1. CSiO4 (No. 150): PBEsol average electron effective mass 0.64 m0
2. Cr2RuB2 (Cmcm): PBE cell parameter a 2.895 angstrom, b-axis lattice constant 9.987 angstrom, c-axis length 13.25 angstrom
3. ordered SnS0.4Se0.6 (No. 166): r2SCAN average volume per atom 26.1 Å³ per atom
4. Ta3VO10 (Pm): LDA cell parameter a 6.585 angstrom, b-axis lattice constant 3.743 angstrom, c-axis length 7.561 angstrom, density 6.906 g/cm3, mean nearest-neighbour distance 1.867 angstrom, ∠(a, c) of the conventional cell 103.4 deg
5. NbMoN2 (No. 164), -3% biaxial strain in the (0001) plane: PBEsol strain perpendicular to the (0001) plane 2.391 %
6. InBNP (P-6m2): LDA (remark: without LO-TO splitting) top zone-centre optical mode 783 cm^-1
7. InAgB2C2 (No. 164): vdW-DF-cx density of states N(E) averaged over approximately EF ± 0.2 eV 0.176 states/eV per atom
8. CsKTeCl6 (F-43m): r²SCAN+D3(BJ) reciprocal of the direction-averaged inverse hole effective mass 2.323 m0
9. C (Fd-3m): PBE0@PBE computed minimum vertical band gap 7.651 eV; vs expt.: smallest direct gap = 7.5 eV (diamond, approximate)
10. LaTiO2S (No. 123), at 12 GPa: PBE computed band gap Eg 0.00 eV
11. CdMnTe2 (P3m1): PET-OMat-S (machine-learned potential) (remark: not the ground state) average volume per atom 34.1 Å³ per atom
12. Li3Zn (I4/mmm): rSCAN density of states N(E) averaged over approximately EF ± 0.2 eV 0.364 states/eV per atom, average vF 8.823 10⁵ m/s
13. AlB2-type HfB2, at 12 GPa: PBEsol minimum optical phonon frequency ω_min at the Γ point (imaginary modes negative) 477.8 cm^-1
14. ordered Ge0.3Si0.7 (No. 8), +1% biaxial strain in the (100) plane: PBE reciprocal of the direction-averaged inverse hole effective mass 0.171 m0, strain energy per atom 2.372 meV/atom, average of the two in-plane principal stresses (tension taken as positive) 1.760 GPa
15. ordered Hf0.5Ti0.5O2 (No. 14), -2% uniaxial strain along [100]: PET-MAD-S 1.6 (machine-learned potential) minimum optical phonon frequency ω_min at the Γ point (imaginary modes negative) -143.1 cm^-1
16. ordered Hf1.5Zr1.5Al3C5 (No. 164), -1% uniaxial strain along [0001]: PET-OMAD-S (machine-learned potential) strain energy per atom 1.172 meV/atom, σ (uniaxial, tension positive) -3.199 GPa
17. Ge2Ga2Te5 (No. 160), +1.5% biaxial strain in the (0001) plane, other dimensions held: rev-vdW-DF2 (remark: doubtful: the result may have an error that comes from the set-up or the analysis) longest Ge–X distance (X = first-shell neighbor) 3.141 angstrom
18. B2PN, two-dimensional crystal, +1.5% biaxial strain in its plane: HSE03 computed minimum vertical band gap 2.707 eV
19. mitrofanovite Pt3Te4 (R-3m), -0.8% biaxial strain in the (0001) plane: LAK density of states N(E) averaged over approximately EF ± 0.2 eV 0.297 states/eV per atom
20. Ag3In3SnSb (Pm): PET-MAD-S 1.6 (machine-learned potential) ΔHf 0.04 eV/atom
21. cubic perovskite BaZrO3, -0.5% uniaxial strain along [111]: HSE06@PBE computed minimum vertical band gap 5.205 eV; vs expt.: unstrained BaZrO3 (cubic perovskite, Pm-3m): smallest direct gap = 4.89 eV (UV-visible transmittance)
22. Re2OsB2 (No. 127): SevenNet-0 (machine-learned potential) average volume per atom 11.2 Å³ per atom
23. tetragonal SrC2, +2% uniaxial strain along [001]: PBE minimum optical phonon frequency ω_min at the Γ point (imaginary modes negative) 191.1 cm^-1
24. K2PtSeS (No. 47), -1.6% biaxial strain in the (001) plane: LDA longest Pt–X distance (X = first-shell neighbor) 2.431 angstrom, strain perpendicular to the (001) plane 1.031 %
25. NiPtAsI (No. 156), at 2 GPa: PBE density of states N(E) averaged over approximately EF ± 0.2 eV 0.594 states/eV per atom, average vF 3.561 10⁵ m/s
26. Li2Au3Cl6 (No. 12): optB88-vdW average volume per atom 22.1 Å³ per atom
27. Mn2FeZnC (P4/mmm): MACE-MPA-0 (machine-learned potential) Hill-averaged shear modulus GH 88.43 GPa, modulus of elasticity (Hill average) 223.7 GPa, elastic modulus C11 277.7 GPa, elastic modulus C12 67.48 GPa, elastic modulus C13 98.73 GPa, elastic modulus C33 360.9 GPa
28. YScGaN3 (No. 156), -3% biaxial strain in the (0001) plane, other dimensions held: GLLB-SC computed minimum vertical band gap 3.068 eV
29. ZrGe3Si2N8 (No. 5), -1.5% biaxial strain in the (001) plane: PET-OMAD-S (machine-learned potential) average volume per atom 11.0 Å³ per atom
30. ordered W0.75Mo0.25O3 (No. 107), -1.5% biaxial strain in the (100) plane: PBEsol computed band gap Eg 0.36 eV
31. SnAl2 (No. 71): LDA density of states N(E) averaged over approximately EF ± 0.2 eV 0.454 states/eV per atom, average vF 13.76 10⁵ m/s
32. Zr2SSe3 (P-3m1), P-3m1 order with 25% unlike pairs: optB88-vdW (remark: doubtful: it includes the strain energy of another functional's geometry) total-energy difference E − E(ordered P3m1) -0.002 meV/atom